Simulation summary

In3GaAs4 [P-43m] (on the lattice of In3GaSb4) was studied in optB88-vdW, where its computed energy gap equals 0.00 eV. When unstrained In0.75Ga0.25As (alloy, F-43m) is measured, the band gap is 0.57 eV (12 K, band-to-band photoluminescence peak). ordered InOCl0.5Br0.5 [Pmm2, no. 25] was studied in r2SCAN+D3(BJ), where its V/N equals 20.4 A^3/atom. Within v2-sregTM, HfO2 [P42/nmc] (+3% biaxial strain in the (110) plane, other dimensions held) is found to have a computed energy gap of 4.72 eV. In experiments on unstrained HfO2 (P21/c), the band gap is 5.9 eV. Within PBEsol, VAuO3 [Cm, no. 8] is found to have an electron band mass of 1.18 m0. Within r2SCAN, AuNa4Br2Cl [P2/m, no. 10] is found to have a computed energy gap of 2.82 eV. Ag3Cu3O2 [P1, no. 1] was studied in PBEsol, where its V/N equals 12.7 A^3/atom. Within LDA, Cs2Ba2AsSb [P4mm] is found to have a hole eff. mass (directional harmonic avg.) of 0.788 m0. PtRhRuV [Pmmm, no. 47] was studied in PBEsol, where its heat of formation equals -0.38 eV/atom. PbTe [P21/m, no. 11] (P = 1.5 GPa) was studied in PBEsol (remark: doubtful), where its mean high-frequency relative permittivity equals 32.27 and its long-wavelength refractive index n∞ averaged over polarisation directions equals 5.681. Measurements on PbTe (Fm-3m) at ambient pressure find an electronic permittivity of 33 (300 K). Measurements on PbTe (rock salt, Fm-3m) at ambient pressure find a refractive index of 5.7 (300 K). Within HLE16, Ca3S2Se [P-3m1, no. 164] is found to have a computed minimum vertical band gap of 3.702 eV. Rh2MgYGe2 [P-3m1, no. 164] was studied in PBEsol, where its bulk modulus B equals 117 GPa. Within evGW0@r2SCAN, K3Sr3P2Sb [P-62m] is found to have a computed minimum vertical band gap of 1.325 eV. Within r2SCAN, LaIr3Ni2 [P6/mmm] is found to have a N(E) within ~0.2 eV of EF of 0.815 states/eV per atom, a Drude plasma energy ħω_p averaged over directions of 4.782 eV, a bare in-plane plasma frequency ωp,ab of 4.992 eV, an ωp ∥ c of 4.330 eV, a directionally averaged resistivity–mean free path product of 9.706 10⁻¹⁶ Ω m² and a basal-plane ρλ of 9.102 10⁻¹⁶ Ω m². Cu2CdSiTe4 [I-42m] (on the lattice of Cu2ZnSiTe4) was studied in SCAN, where its computed energy gap equals 0.75 eV. TiSe2I2 [C2/m, no. 12] was studied in PET-OMat-S+D3(BJ) (machine-learned potential), where its bulk modulus B equals 20 GPa. CoVZr [Imma, no. 74] was studied in MACE-MPA-0 (machine-learned potential), where its heat of formation equals -0.24 eV/atom.